formula	symmetry	system	experimental value	theory	V/N [Å^3/atom]
Mg3Cd5C4	#215	-	-	MACE-MPA-0 (machine-learned potential)	16
tetragonal BaPbO3	#140	biaxial ε_∥ = +1%, (100) plane	unstrained BaPbO3 (C2/m): volume = 15.47 Å³/atom (diffraction)	optPBE-vdW	17
LaNi3Cu2	#191	biaxial ε_∥ = -1.2%, (0001) plane	-	r2SCAN	14
HfV2S6	P-31m	-	-	r2SCAN+D3(BJ)	19
δ-AuSn	#194	-	volume = 22.35 Å³/atom (diffraction)	PBEsol	23
ScTiPd2	P4/mmm	-	-	PBEsol	16
HgHfF6	#225	-	-	r2SCAN	20
InGaAsP	#24	-	-	MS1	24